Compound; Space group; System; lab value; Theory; Remark; Result
CaBa2SeO6; Fm-3m; keeping the Ba2SrSeO6 lattice; -; DD-RSH-CAM; -; theoretical smallest direct gap 5.451 eV
CuBiO4; Cmmm; +1% biaxial strain parallel to (001), zero out-of-plane strain; -; WC; -; theoretical band gap 0.00 eV
NiV5; P2/m; +1% isotropic strain within the (001) plane; -; PBEsol; doubtful: it relaxed to a cell whose proportions differ from the given one's by over 8%; "density of states within about 0.2 eV of the Fermi level 1.228 states/eV per atom; energy relative to the unstrained cell 2.157 meV/atom; mean in-plane stress, positive in tension 2.613 GPa"
Cu2HgSnSe2Te2; Fmm2; +1% uniaxial strain along [010], other dimensions held; -; r2SCAN; -; lowest optical phonon at the zone centre (negative if imaginary) 31.19 cm⁻¹
WBaSe4; I41/amd; +2% isotropic strain within the (001) plane; -; DD-RSH-CAM; -; theoretical band gap 2.36 eV
Hg4CdSeTe4; R3m; +2.4% shear strain between [11-20] and [0001]; -; r2SCAN; without LO-TO splitting; highest zone-center phonon 159 cm-1
AlCo3; Fm-3m; -; -; r2SCAN; -; volume 11.3 Å³/atom
Mg2GeO4; P-3m1; -; Mg2GeO4 (Fd-3m): volume 10.01 Å³/atom (diffraction); r2SCAN; -; volume 10.9 Å³/atom
cubic SrCl2; -; -; -; PBEsol; without LO-TO splitting; highest zone-center phonon 180 cm-1
TaTl3Se4; I-43m; keeping the Tl3TaS4 lattice; -; SOGGA11; -; lowest optical phonon at the zone centre (negative if imaginary) -50.72 cm⁻¹
Sn8PtIr3; Pm-3m; -; -; HSE06; doubtful; density of states within about 0.4 eV of the Fermi level 0.260 states/eV per atom
ZnRh2Ge; P4/mmm; -; -; LDA; -; volume 13.2 Å³/atom
TaSi3Ge4; Pm; -; -; PBEsol; -; theoretical band gap 0.00 eV
MgSc2Zn; Fm-3m; -; -; BLYP; -; volume 21.3 Å³/atom
Si4GeSn3; Cmm2; -; -; PET-MAD-S 1.6 (machine-learned potential); -; formation energy 0.14 eV/atom
Al4In2P3As3; P3m1; -; -; MACE-MPA-0 (machine-learned potential); -; lowest optical phonon at the zone centre (negative if imaginary) 33.76 cm⁻¹
La2NiN2; I4/mmm; -; -; LDA; -; density of states within about 0.2 eV of the Fermi level 0.269 states/eV per atom
HgLi2SiS2Se2; C2; -; -; rev-vdW-DF2; -; theoretical smallest direct gap 1.476 eV
Cs2N3I; P4/mbm; on the lattice of Rb2N3I; -; revM06; -; theoretical smallest direct gap 6.762 eV
W3CrSi8; C222; -; -; PBEsol+DMFT; -; theoretical band gap 0.00 eV
magnesite (MgCO3); R-3c; -4.5% [1-100] uniaxial strain; unstrained MgCO3 (magnesite, R-3c): refractive index 1.65 (at 589 nm, mean of the principal indices); HSE06+BSE; -; "binding energy of the lowest direct exciton 3.315 eV; energy of the lowest bright exciton 5.625 eV; refractive index at 589 nm with excitons 1.713"
AgZnNO4; I-4; -; -; HSE06; -; theoretical smallest direct gap 3.989 eV
HfLi2Cl6; R-3; -; -; mBEEF; doubtful; electron effective mass 3.27 m_e
RbCs3Se2; P-4m2; under 0.5 GPa; -; HSE06; -; theoretical band gap 2.63 eV